Computed values

| Formula | Space group | Case | Functional | Calculated smallest direct gap [eV] | measured |
|---|---|---|---|---|---|
| ZnPbS2 | P63mc | - | HSE06@PBE | 2.308 | - |
| AsPSeTe2 | R3m | - | r2SCAN0 | 1.210 | - |
| MoWS2Te2 | - | nanosheet | r²SCAN | 1.537 | - |
| gallium arsenide | - | - | GW (G0W0 from PBE) | 1.209 | band gap = 1.42 eV (zincblende, 297 K, earlier measurement quoted from literature) |
| Al2ScYN4 | P4/mmm | - | r²SCAN | 0.888 | - |
| ZrHfSr2O6 | P4/mmm | pressure: 5 GPa | revPBE | 3.803 | - |
| TiSnPb2O6 | Fm-3m | - | r²SCAN | 3.081 | - |
| Mg2SSe | P-4m2 | +3.6% biaxial strain in the (001) plane, other dimensions held | GW (G0W0 from PBEsol) | 3.916 | - |